Calculated properties

[GGA-PBEsol] SrTaNO₂ (C2/m): bulk modulus B = 184 GPa
[PET-OMat-S (machine-learned potential)] RuPdSi₂ (P2₁): bulk modulus B = 196 GPa
[GFN1-xTB (tight binding)] TiMoS₃Se (P3m1) (remark: doubtful: it relaxed to a cell whose proportions differ from the given one's by over 8%): bulk modulus B = 52 GPa
[r²SCAN] CdNiS₂ (Fd3̄m): bulk modulus B = 103 GPa
[PET-MAD-S 1.6 (machine-learned potential)] TlGaPAs (Pmm2): bulk modulus B = 61 GPa
[PBE+D3(BJ)] NbSe₂ (P3̄m1), at the lattice parameters of NbS₂: bulk modulus B = 110 GPa; vs measured: unstrained NbSe2 (P63/mmc): bulk modulus = 41 GPa
[SevenNet-l3i5 (machine-learned potential)] AgCrZrSe4 (P2/m): bulk modulus B = 45 GPa
[rigid-ion Morse (force field)] BaCaZr2O6 (Pmm2): bulk modulus B = 170 GPa
[GFN1-xTB (tight binding)] Ti₅WC₃ (Cm): bulk modulus B = 209 GPa
[PET-OMat-S (machine-learned potential)] HfCrCSi (R3m): bulk modulus B = 161 GPa
[r²SCAN] hexagonal WO3 (P6/mmm): bulk modulus B = 195 GPa; vs measured: WO3 (P21/c): bulk modulus = 27 GPa
[SevenNet-0 (machine-learned potential)] Sc₂V (P6̄m2): bulk modulus B = 58 GPa
[MACE-MPA-0 (machine-learned potential)] AlGa₂P₃ (P3m1), at the lattice parameters of AlGa₂As₃: bulk modulus B = 48 GPa
[PET-OMat-S (machine-learned potential)] Be2Zn2S3Se (P3m1): bulk modulus B = 73 GPa
[SevenNet-0 (machine-learned potential)] Pb2SnTiO6 (Fm-3m): bulk modulus B = 165 GPa
[RPBE] TaWMo₂ (P2/m): bulk modulus B = 253 GPa
[GGA-PBE] tetragonal GeO₂: bulk modulus B = 202 GPa; vs measured: bulk modulus = 259 GPa (tetragonal)
[GGA-PBEsol] MgZnSn₂O₆ (R3): bulk modulus B = 156 GPa
[MACE-MPA-0 (machine-learned potential)] cubic BaSnO₃: bulk modulus B = 133 GPa; vs measured: bulk modulus = 145.8 GPa (polycrystal, 95% dense, ultrasonic pulse-echo)
[PET-OMat-S (machine-learned potential)] Cu₃Cl₂Br (Immm): bulk modulus B = 59 GPa
[GGA-PBE] HgSnCO (R3m): bulk modulus B = 98 GPa
[SevenNet-l3i5 (machine-learned potential)] Hf₄ZrCN₄ (R3m): bulk modulus B = 259 GPa
[EAM (force field)] Co₂PtCu (Cm): bulk modulus B = 182 GPa
[SevenNet-l3i5 (machine-learned potential)] Zn₂InAlO₅ (P6₃/mmc): bulk modulus B = 155 GPa
[PBE+D3] RbC8 (P6/mmm): bulk modulus B = 93 GPa
[GGA-PBE] NaBaTiBiO6 (F-43m): bulk modulus B = 133 GPa
[PBE+D4] Al3P2As (I-4m2): bulk modulus B = 83 GPa
[GGA-PBEsol] WRh (P6̄m2): bulk modulus B = 312 GPa
[GGA-PBEsol] PVO₄ (Cmmm) (remark: not the ground state): bulk modulus B = 264 GPa
[r²SCAN] fcc Co: bulk modulus B = 214 GPa; vs measured: bulk modulus = 187 GPa (fcc)
[PET-MAD-S 1.6 (machine-learned potential)] Y3CdAlS7 (P63): bulk modulus B = 58 GPa
[PET-OMat-S (machine-learned potential)] Zr₃CN₂ (C2/m): bulk modulus B = 234 GPa